Simulation summary

Task: estimate the HSE result for Ag2CdSnTe4 [I-42m].
Answer: theoretical Eg 0.58 eV

Task: estimate the HSE result for lithium bismuthate [R-3].
Answer: theoretical Eg 2.88 eV
In the lab, LiBiO3 (Pccn) shows an optical gap of 1.8 eV (diffuse reflectance).

Q: What does HSE give for lanarkite-type dilead molybdate?
A: The theoretical Eg is 4.08 eV.
When it is measured, the band gap is 4.25 eV (single crystal, optical absorption edge).

Q: What does HSE give for BiSc3S6 [Pnma]?
A: The theoretical Eg is 2.25 eV.

Task: estimate the GW (G0W0 from r2SCAN) result for zinc-blende cadmium selenide [F-43m] (start: r²SCAN).
Answer: theoretical Eg 1.74 eV
Experiment gives CdSe (F-43m) a band gap of 1.67 eV (zincblende).

Task: estimate the GW (G0W0 from r2SCAN) result for Pr17Dy6SbO36 [P1] (remark: 4f levels left out).
Answer: theoretical Eg 4.97 eV

Task: estimate the HSE result for K2HgGeS4 [I-42m].
Answer: theoretical Eg 3.25 eV

Task: estimate the HSE result for PbNiF6 [R-3].
Answer: theoretical Eg 3.38 eV